Calculated properties

| Compound | Space group | System | Functional | Remark | Result | experimental value |
|---|---|---|---|---|---|---|
| cubic tungsten monocarbide | - | -1% equibiaxial strain in (110) | LDA | - | density of states N(E) averaged over approximately E_F ± 0.2 eV 0.516 states/eV per atom | - |
| wurtzite MgSe | P63mc | - | PET-MAD-S 1.6+D3(BJ) (machine-learned potential) | - | ΔE_f -1.5 eV/atom | MgSe (NaCl type (B1), Fm-3m): formation enthalpy = -272 kJ/mol (298 K) |
| hafnium disulphide | - | atomically thin sheet | r²SCAN | - | valence band maximum below the vacuum level 6.7 eV | - |
| bcc tantalum metal | - | - | MS2 | - | volume 18 Å3/atom | volume = 18.06 Å³/atom (diffraction) |
| beta-titanium | - | - | PBE | doubtful | volume 17 Å3/atom | volume = 17.68 Å³/atom (298 K, diffraction) |
| F4 Na1 Sc1 | R3̄m | +2.4% axial strain in the [0001] direction | PBE | - | volume 13 Å3/atom | unstrained F4 Na1 Sc1 (P31): volume = 12.50 Å³/atom (293 K, diffraction) |
| Se2 Ta1 Te2 W1 | P3m1 | +3% equibiaxial strain in (0001) | rev-vdW-DF2 | - | volume 25 Å3/atom | - |
| Hf3 Sc1 Si8 Ti4 | Pm | under biaxial strain of +2.4% in the (001) plane, other dimensions fixed | PBEsol | - | density of states N(E) averaged over approximately E_F ± 0.4 eV 0.431 states/eV per atom; strain-induced change in total energy 18.99 meV/atom; average in-plane stress (tensile positive) 7.610 GPa | - |
| Ba2 Ga1 O6 Sb1 | P4/mmm | - | MACE-MPA-0 (machine-learned potential) | - | ΔE_f -2.3 eV/atom | - |
| Sr3ZrTi2O9 | P4/mmm | +2% biaxial strain in the (110) plane, other dimensions held | r²SCAN | doubtful | harmonic mean of the directional hole effective masses 1.776 m₀ | - |
| ordered InAs₀.₅P₀.₅ | P4̄m2 | - | r²SCAN+D3(BJ)-ATM | - | ΔE_f -0.4 eV/atom | - |
| Ba1 F1 N1 Zn1 | P4/nmm | - | LAK | - | effective mass of electrons 0.33 m₀ | - |
| ordered Hg₀.₅Zn₀.₅PtF₆ | P1̄ | - | PBEsol0 | - | computed lowest direct bandgap 4.500 eV | - |
| manganese dichloride | C2/m | +2.4% equibiaxial strain in (001) | r²SCAN | - | maximum local spin moment 4.489 Bohr magnetons | - |
| calcium magnesium nitride | P3̄m1 | - | PBE | - | K_0 101 GPa | - |
| ReO3-type scandium trifluoride | - | - | PBEsol | - | Poisson's ratio (Voigt–Reuss–Hill average) 0.309; longitudinal wave velocity of the polycrystalline aggregate 7.717 km/s; polycrystalline transverse sound velocity 4.054 km/s; Θ_D (elastic) 532.1 K | - |
| ordered Ta₀.₂₅Nb₀.₇₅S₂ | P2/m | under biaxial strain of +1.5% in the (001) plane, other dimensions fixed | PBE | - | density of states N(E) averaged over approximately E_F ± 0.4 eV 0.564 states/eV per atom; strain-induced change in total energy 5.815 meV/atom; average in-plane stress (tensile positive) 3.091 GPa | - |
| Ga1 Ge2 In1 Te5 | P3m1 | +2% equibiaxial strain in (0001) | rev-vdW-DF2 | - | strain-induced change in total energy 4.885 meV/atom; average in-plane stress (tensile positive) 1.261 GPa | - |
| Au2 P3 | C2/m | +1.6% axial strain in the [010] direction | PET-MAD-S 1.6 (machine-learned potential) | - | strain-induced change in total energy 1.653 meV/atom; σ (uniaxial, tension positive) 1.719 GPa | - |
| PdPtNi6 | P4/mmm | +3.38% shear strain between [001] and [110] | PBEsol | - | density of states N(E) averaged over approximately E_F ± 0.2 eV 1.578 states/eV per atom; degree of spin polarisation around E_F -68.48 %; maximum local spin moment 0.771 Bohr magnetons; strain-induced change in total energy 5.776 meV/atom; shear stress σ_s 4.698 GPa | - |
| Hg3STe2 | P3m1 | +1.5% uniaxial strain along [0001], other dimensions held | PET-OMAD-S (machine-learned potential) | - | lowest optical phonon frequency at Γ (imaginary shown as negative) 16.24 cm^-1 | - |
| antifluorite dipotassium selenide | Fm3̄m | -1.5% equibiaxial strain in (001) | PBEsol | - | calculated density 2.407 g/cm³; average nearest-neighbor distance 3.278 Å; shortest Se–neighbor distance in the first coordination shell 3.278 Å; first-shell Se bond distance (max.) 3.278 Å; strain along the (001) plane normal 1.081 % | unstrained K2Se (cubic, Fm-3m): density = 2.29 g/cm³ (298 K) |
| Al1 B1 N2 | P4̄m2 | +2.4% shear, axes [100] and [001] | LDA | - | lowest optical phonon frequency at Γ (imaginary shown as negative) 435.2 cm^-1 | - |
| Ge3Ga2Se6 | R3m | - | rev-vdW-DF2 | - | calculated density 5.522 g/cm³; average nearest-neighbor distance 2.600 Å; cell parameter a 3.807 Å; lattice parameter c 59.75 Å; average Se-site bond length (first coordination sphere) 2.637 Å | - |